| Formula | Symmetry | System | lab value | Functional | Result |
|---|---|---|---|---|---|
| hcp Ru | P63/mmc | - | - | r2SCAN | magnetic moment 0.0 μB per atom |
| AlGeO2 | R-3m, #166 | (01-12) face | - | r2SCAN | work function 4.1 eV |
| GaLa3Se6 | Cmc21, #36 | (1 1 0) face | - | r2SCAN | ionization energy 5.0 eV |
| Al4C2SeS | P3m1, #156 | (10-13) face | - | r2SCAN | surface energy 0.9 J/m² |
| Pd3AgS4 | P42/m, #84 | (1 2 0) face | - | r2SCAN | surface energy 0.8 J/m² |
| RuDy2Si2 | C2/m, #12 | - | - | r2SCAN | shear modulus 66 GPa; Young's modulus 165 GPa |
| SrMgO2 | P3121 | (01-12) surface | - | r2SCAN | surface energy 1.2 J/m² |
| ZnCd5O6 | C2/m, #12 | - | - | HSE06 | calculated least direct gap 1.07 eV |
| ZrHf3C2 | R-3m, #166 | (01-12) face, slab: large | - | RPBE | adsorption energy of H by RPBE -0.77 eV |
| Ta4SrRaN8 | P-31m, #162 | - | - | r2SCAN | bulk modulus 88 GPa |
| YB6 | Pm-3m, #221 | - | bulk modulus 165.9 GPa (cubic CaB6-type, 300 K, synchrotron X-ray diffraction in diamond anvil cell) | r2SCAN | bulk modulus 180 GPa |
| SrO | Pm-3m | - | SrO (Fm-3m): formation enthalpy -592 kJ/mol (298 K, Kubaschewski thermochemical tables) | r²SCAN+rVV10 | formation energy -2.7 eV per atom |